MACE-MPA-0 (machine-learned potential) predicts that ordered Cd$_{0.5}$Zn$_{0.5}$O [R3m] (remark: without LO-TO splitting) has a highest zone-center phonon frequency of 517 cm⁻¹.
r2SCAN predicts that CdHg3Se4 [P-43m] (-0.5% biaxial strain in the (001) plane) (remark: without LO-TO splitting) has a highest zone-center phonon frequency of 176 cm⁻¹.
PET-MAD-S 1.6 (machine-learned potential) predicts that VZn$_{2}$Al [P4/mmm] (-1% (100) biaxial strain) (remark: without LO-TO splitting) has a highest zone-center phonon frequency of 354 cm⁻¹.
SevenNet-l3i5 (machine-learned potential) predicts that LaLuO$_{2}$S [P3m1] (+1.5% (0001) biaxial strain) (remark: without LO-TO splitting) has a highest zone-center phonon frequency of 684 cm⁻¹.
MACE-MPA-0 (machine-learned potential) gives Ag$_{4}$PdNiSn$_{2}$ [Pm] (remark: without LO-TO splitting) a highest zone-center phonon frequency of 158 cm⁻¹.
MACE-MPA-0 (machine-learned potential) gives Li3Ag3SbAs [P3m1] (remark: without LO-TO splitting) a highest zone-center phonon frequency of 375 cm⁻¹.
vdW-DF gives CuAu-ordered GaAlN2 [P-4m2] (+2% biaxial strain in the (001) plane) (remark: without LO-TO splitting) a highest zone-center phonon frequency of 637 cm⁻¹.
r2SCAN predicts that PtNiSi2 [Pmc21] (remark: without LO-TO splitting) has a highest zone-center phonon frequency of 410 cm⁻¹.
PET-OMat-S (machine-learned potential) predicts that an atomically thin sheet of HfTe$_{2}$ (biaxial in-plane strain ε = +1%) (remark: without LO-TO splitting) has a highest zone-center phonon frequency of 166 cm⁻¹.
LDA predicts that B$_{2}$AsSb [P$\bar{4}$m2] (remark: without LO-TO splitting) has a highest zone-center phonon frequency of 684 cm⁻¹.
PET-OMat-S+D3(BJ) (machine-learned potential) predicts that cinnabar-type HgSe [P3221] (on the lattice of HgS) (remark: without LO-TO splitting) has a highest zone-center phonon frequency of 211 cm⁻¹. In the lab, unstrained HgSe (F-43m) shows a highest zone-centre phonon of 132 cm⁻¹ (far-infrared reflectivity).
PET-OMAD-S (machine-learned potential) predicts that TiVC$_{2}$ [P4/mmm] (remark: without LO-TO splitting) has a highest zone-center phonon frequency of 679 cm⁻¹.
PET-OMat-S (machine-learned potential) predicts that CuPt-ordered In$_{0.5}$Ga$_{0.5}$Sb (-0.75% (0001) biaxial strain) (remark: without LO-TO splitting) has a highest zone-center phonon frequency of 195 cm⁻¹.
PBEsol gives rhombohedral La1 Rb1 S2 [No. 166] (+2.4% equibiaxial strain in (10-10)) (remark: without LO-TO splitting) a highest zone-center phonon frequency of 233 cm⁻¹.
PET-MAD-S 1.6 (machine-learned potential) predicts that InBAsSb [P3m1] (remark: without LO-TO splitting) has a highest zone-center phonon frequency of 597 cm⁻¹.
r2SCAN gives an atomically thin sheet of C (biaxial in-plane strain ε = +0.8%) (remark: without LO-TO splitting) a highest zone-center phonon frequency of 1551 cm⁻¹.